Calculated properties

Formula & Space group & System & Functional & Result & measured \\
\hline
KBaNbS$_4$ & I-4 & - & r2SCANh & calculated band gap 2.8 eV & - \\
TiFe$_2$Ni & F-43m & - & r2SCAN & density 7.28 g/cm³; energy above competing phases 118 meV/atom; cohesive energy 4.81 eV/atom; states at Fermi level 0.88 per eV per atom & - \\
Li13Si3 & C2/m & - & PBE & formation energy -0.2 eV/atom & - \\
La$_3$V$_4$O$_{12}$ & Pmmm & without spin polarization & PBE & states at Fermi level 0.429 per eV per atom & - \\
BaRhO3 & Pm-3m & double counting: following, kelvin: 600 & PBEsol+DMFT at 600 K & magnetic ions' share of the states at the poorer edge of the gap by DMFT, taken as 0 if there is no gap or a wide band sets it 0.0 % & - \\
LaNi$_4$Ga & Cmmm & - & r2SCAN & net magnetic moment 0.0 μB/atom & - \\
KAuSb & P63/mmc & - & r2SCAN & density 6.19 g/cm³; cohesive energy 2.72 eV/atom; states at Fermi level 0.56 per eV per atom & - \\
BaCaMgTe$_2$Se & Cmcm & - & HSE06 & calculated least direct gap 2.48 eV & - \\
tusionite (MnSn(BO$_3$)$_2$) & - & - & r2SCAN & calculated band gap 2.5 eV & - \\
NaLi$_2$YSb$_2$ & P6$_3$/mmc & - & HSE06 & formation energy -0.8 eV/atom & - \\
PtGa$_2$I$_8$ & C2/m & - & rev-vdW-DF2 & volume 39 Å³/atom & - \\
SrMn2O4 & C2221 & - & r2SCAN+U+rVV10 & volume 12 Å³/atom & - \\
cubic cesium manganese fluoride & Pm-3m & start: HSE06 & spin-polarised G0W0 from HSE06 (with PBE+U's spin-orbit coupling added) & band gap by G0W0 from HSE06 with spin-orbit coupling 8.29 eV; splitting of the conduction edge between the spins by G0W0 from HSE06 with spin-orbit coupling 0.00 eV; margin from the conduction edge up to the lowest empty d level by G0W0 from HSE06 with spin-orbit coupling 1.99 eV & - \\
K3BiCl6 & P42/m & - & r2SCAN+rVV10 & density 3.09 g/cm³; energy above competing phases 24 meV/atom; cohesive energy 3.22 eV/atom & - \\
ordered Ba$_{0.5}$Sr$_{0.5}$AgAs & P-3m1 & - & HSE06 & volume 26 Å³/atom & - \\
vanadium pentoxide (V$_2$O$_5$) & I4$_1$ & - & r2SCAN+U & volume 24 Å³/atom & V2O5 (Pmmn): volume = 12.65 Å³/atom (diffraction) \\
(H$_5$O$_2$)(Cl$_2$)Cl & P2/m & - & r2SCAN+D4 & density 1.61 g/cm³; energy above competing phases 6 meV/atom & - \\
La$_3$Au$_3$Sb$_4$ & I-43d & temperature: 300, doping: 20 & a relaxation time of 10 fs in r2SCAN with spin-orbit coupling & peak power factor with electrons at 300 K for 10 fs 12.4 μW/(cm K²); peak power factor with holes at 300 K for 10 fs 11.3 μW/(cm K²) & - \\
LiGaB2O5 & P1 & - & DD-r2SCANH with spin-orbit coupling & excess of the least direct gap over the band gap by DD-r2SCANH 0.21 eV & - \\
YNi$_2$Si$_2$ & I4/mmm & - & r2SCAN+rVV10 & formation energy -0.9 eV/atom & - \\
Rb$_7$Ni$_2$F$_{11}$ & I4/mmm & - & r2SCAN+U & volume 18 Å³/atom & - \\
SiSe2 & Ibam & - & r2SCAN & calculated least direct gap 2.44 eV & - \\
Cu$_2$BeSiTe$_4$ & I-4 & - & r2SCAN+rVV10 & formation energy -0.2 eV/atom & - \\
CoNi$_4$Zn$_2$Al$_3$ & P4/mmm & without spin polarization & r2SCAN & volume 12 Å³/atom & - \\
SrYPb & I4/mmm & without spin polarization & r2SCAN & shear modulus 27 GPa; Young's modulus 65 GPa & - \\
VCrNiAl$_7$ & I4/mmm & without spin polarization & r2SCAN & shear modulus 98 GPa; Young's modulus 239 GPa & - \\
orthorhombic cesium molybdate & - & - & the Bethe-Salpeter equation (on r2SCAN's bands) & binding energy of the lowest singlet exciton by the Bethe-Salpeter equation 3.072 eV; separation of the lowest singlet from the first that isn't dark 332 meV; height of the lowest singlet exciton above the lowest triplet 417.0 meV & - \\
LiCaRu$_2$P$_2$ & P4mm & - & r2SCAN & density 5.07 g/cm³; energy above competing phases 31 meV/atom; cohesive energy 4.73 eV/atom; states at Fermi level 0.26 per eV per atom & - \\
CoRuCl$_6$ & R-3 & - & r2SCAN+U & calculated band gap 0.2 eV & - \\
Mg$_2$Hg$_2$SF$_6$ & Fd-3m & - & r2SCAN & net magnetic moment 0.0 μB/atom & - \\
Ca$_2$Sb & I4/mmm & - & r2SCANh & volume 32 Å³/atom & Ca2Sb (I4mm): volume = 30.04 Å³/atom (diffraction) \\
Cd$_{13}$Sb$_{10}$ & P-1 & gap: HSE06, wavelength: 589, thickness: 500 & r2SCAN+rVV10 with independent particles and HSE06's gap & spread of the onset of absorption between polarisations 0.23 eV; absorption coefficient at 589 nm 59.94 per μm; limiting solar efficiency of a film 500 nm thick 14.5 %; electronic permittivity by independent particles 22.33 & - \\